[DFT-r2SCAN] Fe₅S₄ [I4/m, #87]: calculated density = 4.926 g cm⁻³, mean nearest-neighbor separation = 2.401 Å, unit cell dimension a = 8.947 Å, unit-cell parameter c = 3.432 Å, mean nearest-neighbour (NN) distance of iron for a coordination number of 5 = 2.458 Å
[DFT-r2SCAN] MgZn3O4 [P3m1], +2.25% uniaxial strain along [0001]: unit cell dimension a = 3.227 Å, unit-cell parameter c = 10.60 Å, calculated density = 4.941 g cm⁻³, mean nearest-neighbor separation = 1.977 Å, shortest bond length from Mg to its first coordination sphere = 1.963 Å, first-shell Mg bond distance (max.) = 1.987 Å
[DFT-r2SCAN] double perovskite strontium aluminum niobate: E_f = -3.30 eV atom⁻¹
[DFT-HSE06] YGaH₆ [R-3m, #166], (0001)-plane biaxial strain: -1% (remark: without LO-TO splitting): ω_max(Γ) = 1645 cm-1
[DFT (LDA)] CsSbCl₆ (cesium hexachloroantimonate) [R-3, #148], (0001)-plane biaxial strain: +2.4%, cell clamped out of plane: E_strained − E_unstrained = 3.992 meV per atom, average in-plane stress (tensile positive) = 0.897 GPa
[r²SCAN+D3(BJ)] HgAlSF [P3m1, #156]: E_f = -1.62 eV atom⁻¹
[PET-OMat-S (machine-learned potential)] HgCdSSe [P6₃mc, #186]: bulk modulus B = 46 GPa
[r²SCAN+D3(BJ)] MgCd₂S₂Se [I-4m2, #119], at the lattice parameters of MgZn₂S₂Se: computed band gap Eg = 2.37 eV
[DFT (LDA)] ZrTiTe4 [P2/m], -3% uniaxial strain along [001] (remark: doubtful): density of electronic states g(E) within roughly 0.2 eV on either side of the Fermi level = 0.389 states/eV per atom
[DFT-HSE06] ordered PbGe₀.₅Sn₀.₅ [P3m1, #156]: bulk modulus B = 38 GPa
[GFN1-xTB (tight binding)] B₂NP [Pmn2₁, #31]: reciprocal of the direction-averaged inverse hole effective mass = 0.407 m₀, GH = 187.8 GPa, Hill-averaged Young's modulus = 442.8 GPa, νH = 0.179, empirically estimated Vickers hardness = 28.36 GPa, polycrystalline longitudinal elastic wave velocity vl = 12.37 km/s
[rVV10] GaBr2Cl [P1]: wavenumber of the lowest-lying optical phonon at the Brillouin zone centre (negative if imaginary) = 64.97 cm-1
[DFT-r2SCAN] La₄Rh₄PbSi₃ [I4mm, #107], at the lattice parameters of Y₄Rh₄PbSi₃: mean nearest-neighbor separation = 2.641 Å, average distance from the La site to its first coordination shell = 3.132 Å
[DFT-PBEsol] AgTi [P-6m2]: E_f = 0.02 eV atom⁻¹ [lab value: AgTi (P4/nmm): formation enthalpy -3.199 kJ/mol (powder, direct synthesis calorimetry)]
[PET-OMAD-S (machine-learned potential)] Mo4Sn3PbO16 [R3]: GH = 15.63 GPa, Hill-averaged Young's modulus = 38.03 GPa, max. Γ phonon freq. (computed cell) = 906.0 cm-1, energy relative to the composition-weighted average of MoSnO₄ and MoPbO₄ in their P213 forms = -0.491 meV per atom, νH = 0.217, polycrystalline longitudinal elastic wave velocity vl = 2.911 km/s
[DFT-PBEsol] Ti₃NbCN₃ [R3m, #160] (remark: without LO-TO splitting): ω_max(Γ) = 671 cm-1
[DFT-HSE06] SrFeCoP₂ [I-4m2, #119]: E_f = -0.53 eV atom⁻¹
[DFT-PBEsol] Li₇O₂Cl₃ [I4/mmm, #139], at the lattice parameters of Li₇O₂Br₃ (remark: without LO-TO splitting): ω_max(Γ) = 563 cm-1
[PET-OMAD-S (machine-learned potential)] Pt₃Au₂ [P-3m1, #164], (11-20)-plane biaxial strain: +2%: E_strained − E_unstrained = 11.81 meV per atom, average in-plane stress (tensile positive) = 6.134 GPa
[DFT-PBEsol] Sr₂ScWS₃O₃ [Cm, #8] (remark: without LO-TO splitting): ω_max(Γ) = 741 cm-1
[DFT-r2SCAN] tetragonal strontium molybdate, (001)-plane biaxial strain: +1.5%, cell clamped out of plane: mean nearest-neighbor separation = 1.914 Å, shortest bond length from Sr to its first coordination sphere = 2.599 Å, first-shell Sr bond distance (max.) = 2.666 Å
[DFT-HSE06] MgH₄O₂Cl₂ [C2/m, #12]: computed band gap Eg = 6.82 eV
[DFT-r2SCAN] ZrNi2Zn3 [P6/mmm]: unit cell dimension a = 4.880 Å, unit-cell parameter c = 4.067 Å, calculated density = 8.012 g cm⁻³, mean nearest-neighbor separation = 2.514 Å
[rVV10] HfZrS₂Te₂ [P-3m1, #164]: density of electronic states g(E) within roughly 0.2 eV on either side of the Fermi level = 0.345 states/eV per atom, GH = 20.18 GPa, Hill-averaged Young's modulus = 49.98 GPa, C11 = 87.06 GPa, C12 = 15.38 GPa, C13 = 12.93 GPa